crystal & space group & system & observed & method & remark & result \\
\hline
GeSi$_3$ & P2$_1$/m, #11 & P = 4.5 GPa & - & PET-OMat-S (machine-learned potential) & - & volume 20 Å³/atom \\
NbW$_2$MoS$_8$ & P3m1, #156 & biaxial ε$_∥$ = -2%, (0001) plane & - & PBE+D3(BJ) & - & density of states within about 0.4 eV of the Fermi level 0.191 states/eV per atom; energy relative to the unstrained cell 13.33 meV/atom; mean in-plane stress, positive in tension -6.079 GPa \\
Ru$_2$CoNi$_2$Si$_{10}$ & R3m, #160 & - & - & r2SCAN & - & density of states within about 0.4 eV of the Fermi level 0.314 states/eV per atom \\
GdCu$_5$ & P6/mmm, #191 & +2% uniaxial strain parallel to [11-20] & - & PBEsol & - & mean transverse strain -0.623 % \\
rutile NiF2 & P42/mnm & - & ordered moment 2 μB (rutile, for Ni) & PBE & - & largest spin moment on one atom 1.630 μB \\
Nb$_2$W$_2$Se$_5$Te$_3$ & P3m1, #156 & - & - & rSCAN & - & density of states within about 0.4 eV of the Fermi level 0.411 states/eV per atom \\
TaW$_3$S$_4$Se$_4$ & P3m1, #156 & +2.4% [1-100]/[11-20] shear strain & - & PBE+D3(BJ) & - & density of states within about 0.4 eV of the Fermi level 0.195 states/eV per atom; energy relative to the unstrained cell 2.787 meV/atom; shear stress 1.988 GPa \\
Tl2ClBr & Fd-3m & - & - & PET-OMAD-S (machine-learned potential) & - & formation energy -0.9 eV/atom \\
TaSn$_3$Se$_8$ & P2/m, #10 & - & - & r²SCAN+rVV10 & - & density of states within about 0.4 eV of the Fermi level 0.178 states/eV per atom \\
Al$_3$InP$_4$ & Amm2, #38 & - & - & PBE & - & calculated band gap 1.4 eV \\
Zr$_3$TiSe$_8$ & Pmm2, #25 & - & - & SevenNet-0 (machine-learned potential) & doubtful: it relaxed to a cell whose proportions differ from the given one's by over 8% & shear modulus (Hill average) 8.36 GPa; Young's modulus (Hill average) 21.49 GPa; Poisson's ratio (Hill average) 0.285; longitudinal speed of sound in a polycrystal 2.529 km/s; transverse speed of sound in a polycrystal 1.386 km/s; elastic Debye temperature 147.6 K \\
body-centered cubic Mo & - & - & volume 15.59 Å³/atom (diffraction) & PBE & - & volume 16 Å³/atom \\